N₅Sc₄Y in R3̄m, +2% strain along [11̄00], no Poisson relaxation; DFT-r2SCAN; energy relative to the unstrained structure 5.488 meV atom⁻¹; uniaxial stress (tension positive) 7.648 GPa
CsNa₂Se₄Ta in I4̄2m; DFT-PBEsol (remark: without LO-TO splitting); highest phonon wavenumber at q = 0 (without LO–TO splitting) 273 cm-1
B₆Ta₂W in R3̄m, [112̄0] axis strained uniaxially by +1%; MS-PBEl; volume per atom 9.1 Å^3/atom
Bi₂Cs₂Lu₂S in I4/mmm, [100] axis strained uniaxially by +0.8%; DFT-r2SCAN; density of states within about 0.2 eV of the Fermi energy 0.242 states/eV per atom; energy relative to the unstrained structure 0.485 meV atom⁻¹; uniaxial stress (tension positive) 0.644 GPa
Al₂Ga₂MgO₈Zn in Imm2; DFT-PBEsol; absorption edge at α = 10 μm⁻¹ 4.603 eV; optical reflectance for 589 nm light 10.36 %; refractive index at a wavelength of 589 nm 1.949; absorption index k at 589 nm 0.000; refractive index at a wavelength of 193 nm 2.105; absorption index k at 193 nm 0.350
AsB₄P₂Sb in Pm; DFT-PBEsol (remark: doubtful: the gap is so narrow that the bands may be inverted); electron band mass 0.31 m_e
P₂Pd₂Y in P4/nmm; DFT-PBEsol; volume per atom 16.6 Å^3/atom
CdPbSe₃Sn in I4mm, keeping the PbSnZnSe₃ lattice; DFT-HSE06; calculated Eg 0.00 eV
C₆N₆NiZn in Fm3̄m; DFT-HSE06; volume per atom 19.5 Å^3/atom
C₄H₂₀B₄Cl₂N₂O₆ in P1̄, at 3 gigapascals; rVV10 (remark: doubtful); hole effective mass mh* harmonically averaged over directions 5.253 m_e
Pb₇Se₄SnTe₄ in Pm, under biaxial strain of -2.4% in the (010) plane, other dimensions fixed; r2SCAN+rVV10; calculated Eg 0.28 eV
NiAs-type NbS, [11̄00] axis strained uniaxially by -1.5%; DFT-HSE06; volume per atom 15.2 Å^3/atom; vs lab value: unstrained NbS (P63/mmc): volume = 15.42 Å³/atom (diffraction)
Co₄MnTe₆ in R3̄; PET-OMat-S (machine-learned potential) (remark: not the ground state); volume per atom 19.7 Å^3/atom
S₄SnTe in P1̄, P1̄ ordering, 50% unlike pairs; evGW0@r2SCAN; calculated Eg 1.90 eV
H₅K₂Sc in P4/mmm; PET-OMat-S (machine-learned potential); lowest zone-center optical phonon frequency (negative if imaginary) -104.5 cm-1
NbCo2 in P63/mmc, -0.8% biaxial strain in the (0001) plane; DFT-PBEsol; strain along the (0001) plane normal 0.635 %
UNi4Al in F-43m, +3% biaxial strain in the (001) plane, other dimensions held; DFT-PBEsol; density of states within about 0.2 eV of the Fermi energy 1.642 states/eV per atom; energy relative to the unstrained structure 28.25 meV atom⁻¹; mean in-plane stress σ∥ (positive = tensile) 10.61 GPa
HfNbSe₂Te₂ in P3m1; rVV10; volume per atom 26.9 Å^3/atom
Co₅Zr in F4̄3m; DFT-PBEsol; longitudinal wave velocity of the polycrystalline aggregate 5.968 km s⁻¹; transverse acoustic velocity vT in polycrystalline form 3.018 km s⁻¹; Debye temperature from elastic constants 439.0 K
C₁₀H₆Br₂CuI₄N₂ in P1̄; rVV10; volume per atom 17.5 Å^3/atom; vs lab value: volume = 18.18 Å³/atom (293 K, diffraction)
L12 Ag₃In, [110] axis strained uniaxially by +1.2%; vdW-DF-cx; calculated Eg 0.00 eV
Y2CoNi4Si3 in P-4m2, +2% uniaxial strain along [100], other dimensions held; SOGGA; net spin moment 0.22 μB/atom
Bi₂GaIn in Amm2; DFT-r2SCAN; density of states within about 0.4 eV of the Fermi energy 0.105 states/eV per atom
HfZr2Ag in P4/mmm, +2% biaxial strain in the (110) plane, other dimensions held; LAK; density of states within about 0.2 eV of the Fermi energy 0.808 states/eV per atom; average Fermi velocity 2.617 10⁵ m/s
BrNaO₂ in C2/c; v2-sregTM; electron band mass 0.75 m_e
Si₂W in Pnma, (001) plane strained biaxially by +0.8%; DFT-r2SCAN; lattice parameter along the a axis 6.118 Å; unit cell dimension b 3.367 Å; c lattice constant 8.328 Å; density ρ 9.292 g/cm^3; mean nearest-neighbour distance 2.506 Å; shortest Si–X distance (X in the first shell) 2.420 Å; vs lab value: unstrained Si2W (tetragonal, I4/mmm): density = 9.87 g/cm³ (theoretical density)
AsITe in P2₁/m, (100) plane strained biaxially by +1.2%; HSE06+D3; lattice parameter along the a axis 6.924 Å; unit cell dimension b 4.080 Å; c lattice constant 7.129 Å; density ρ 5.435 g/cm^3; mean nearest-neighbour distance 2.798 Å; shortest As–X distance (X in the first shell) 2.683 Å
N₄PScZn₂ in I4̄; DFT-HSE06; calculated Eg 3.40 eV
Mg₂Pb₄Se₅Te in P3̄m1; DFT-HSE06; calculated Eg 0.80 eV
alpha-quartz SiO2 in P3221; PBEsol+D3(BJ); mean clamped-ion dielectric constant 2.489; zero-frequency electronic refractive index (directional average) 1.577; ne − no 0.010; vs lab value: electronic permittivity = 2.4 (α-quartz), refractive index = 1.543 (quartz, single crystal, at 755 nm), size of the birefringence = 0.009 (quartz, amethyst quartz)
Ca3WO6 in P21/c, at 1.5 GPa; DFT-PBEsol; volume per atom 12.6 Å^3/atom; vs lab value: Ca3WO6 (P21/c) at ambient pressure: volume = 12.91 Å³/atom (diffraction)
Zr5Cu3 in P4/mmm; EAM (force field) (remark: doubtful: it relaxed to a cell whose proportions differ from the given one's by over 8%); volume per atom 17.9 Å^3/atom